| Formula | Symmetry | Case | measured | Functional | Remark | Result |
|---|---|---|---|---|---|---|
| BiSb | R3m | - | - | PW91 | - | atomic volume 34.4 Å3/atom |
| CaCl4Mg | C2/m | C2/m ordered phase, 50% dissimilar pairs | - | r²SCAN+rVV10 | - | ΔEf -2.48 eV/atom |
| B2CoFe | P2_1/m | - | - | PBE | - | atomic volume 7.8 Å3/atom |
| ordered AlAs0.5Sb0.5 | R3m | - | - | HSE06@PBE | - | calculated bandgap 0.95 eV |
| Bi2Ca | Cmcm | - | - | PBE | doubtful: it includes the strain energy of another functional's geometry | ΔEf -0.53 eV/atom |
| Au | Fm-3m | - | bulk modulus = 173 GPa | SevenNet-l3i5 (machine-learned potential) | - | bulk modulus K 139 GPa |
| α-Ga | - | +1% biaxial strain in (100), no Poisson relaxation | - | SevenNet-0 (machine-learned potential) | doubtful: it relaxed to a cell whose proportions differ from the given one's by over 8% | softest optical mode frequency at q = 0 (negative if unstable) 60.34 cm^-1 |
| SrMn2As2 | P-3m1 | +1.6% biaxial strain in the (0001) plane | - | SevenNet-l3i5 (machine-learned potential) | - | atomic volume 21.7 Å3/atom |
| HfPdSi | Pnma | at a pressure of 10 GPa | HfPdSi (Pnma) at ambient pressure: volume = 16.05 Å³/atom (diffraction) | PET-MAD-S 1.6+D3(BJ) (machine-learned potential) | - | atomic volume 15.0 Å3/atom |
| B6AlSb7 | R3 | - | - | SevenNet-l3i5 (machine-learned potential) | - | VRH shear modulus G 47.16 GPa; Young's modulus (Voigt–Reuss–Hill average) 117.0 GPa; stiffness matrix element C11 140.9 GPa; stiffness matrix element C12 42.47 GPa; stiffness matrix element C13 37.97 GPa; stiffness matrix element C33 159.6 GPa |
| Hf2KO6Sc | Amm2 | - | - | MACE-MPA-0+D3(BJ) (machine-learned potential) | - | VRH shear modulus G 68.41 GPa; Young's modulus (Voigt–Reuss–Hill average) 176.6 GPa; Hill-averaged Poisson ratio 0.291; speed of sound (longitudinal, polycrystalline) 5.991 km/s; transverse elastic wave velocity in the polycrystal 3.255 km/s; θD from elastic constants 450.6 K |
| Ge2Sb2Te5 | Cm | uniaxial strain ∥ [001]: +1.5% | - | PET-MAD-S 1.6 (machine-learned potential) | - | atomic volume 32.2 Å3/atom |
| Se8Sn3Zr | P-3m1 | +0.75% (0001) biaxial strain | - | rVV10 | - | atomic volume 27.0 Å3/atom |
| BrNZr | - | two-dimensional structure, biaxially strained in plane by -2% | - | PBEsol | - | E_vac − E_CBM 4.49 eV |
| PtBiTe | P213 | +1% biaxial strain in the (001) plane | unstrained PtBiTe (maslovite, Pa-3): density = 11.81 g/cm³ (calculated from X-ray cell) | PBE | - | ρ_calc 11.26 g/cm^3; ⟨dNN⟩ 2.786 Å; minimum distance from Bi to its nearest neighbors 2.825 Å; d_max from Bi to its first coordination shell 3.028 Å; strain component in the direction normal to (001) -0.846 % |
| WMoS2Se2 | P-6m2 | - | - | GFN1-xTB (tight binding) | doubtful: it relaxed to a cell whose proportions differ from the given one's by over 8% | stiffness matrix element C13 10.73 GPa; stiffness matrix element C33 90.40 GPa; stiffness matrix element C44 11.95 GPa |
| Al2AsIn2Sb3 | Pmm2 | +0.8% (100) biaxial strain | - | PBEsol | - | softest optical mode frequency at q = 0 (negative if unstable) 37.15 cm^-1 |
| CoCu2Al3 | P4/mmm | - | - | PET-OMat-S (machine-learned potential) | - | softest optical mode frequency at q = 0 (negative if unstable) 118.2 cm^-1 |
| CO8Si2Sn | P3 | - | - | MACE-MPA-0+D3(BJ) (machine-learned potential) | - | ΔEf -2.12 eV/atom |
| LaYSc2O6 | P-6m2 | +1% uniaxial strain along [1-100] | - | PBE | - | cell length a 3.700 Å; lattice constant c 24.73 Å; ρ_calc 4.718 g/cm^3; ⟨dNN⟩ 2.129 Å; minimum distance from Y to its nearest neighbors 2.328 Å; d_max from Y to its first coordination shell 2.347 Å |
| MnTe | P6_3/mmc | - | formation enthalpy = -111.3 kJ/mol (powder, 298 K, calorimetry) | SevenNet-0 (machine-learned potential) | doubtful: it relaxed to a cell whose proportions differ from the given one's by over 8% | ΔEf -0.13 eV/atom |
| HfO6SiSr2 | Fm-3m | - | - | MACE-MPA-0 (machine-learned potential) | - | softest optical mode frequency at q = 0 (negative if unstable) 92.78 cm^-1 |
| cubic HfO3Sr | - | at a pressure of 4 GPa | HfO3Sr (cubic perovskite, Pm-3m) at ambient pressure: band gap = 6.1 eV | HSE06@PBE | - | calculated bandgap 5.56 eV |
| ordered Zr0.5Ti0.5O2 | I-4m2 | - | Zr0.5Ti0.5O2 (Pbcn): refractive index = 2.2 (film, at 500 nm) | PBEsol+D3(BJ)-ATM | - | softest optical mode frequency at q = 0 (negative if unstable) -126.4 cm^-1; one-third of the trace of the high-frequency dielectric tensor 5.572; long-wavelength refractive index n∞ averaged over polarisation directions 2.361; signed birefringence (nε − nω) -0.154 |